Task: estimate the DFT (PBEsol) result for huntite-type LaFe<sub>3</sub>B<sub>4</sub>O<sub>12</sub> (remark: not the ground state).
Answer: atomic volume 10.2 Å³/atom
As measured, it has a volume of 10.09 Å³/atom (diffraction).

Task: estimate the HSE06 hybrid DFT result for SnSi2O6 [C2] (-1.5% uniaxial strain along [100]).
Answer: calculated E<sub>g</sub> 5.25 eV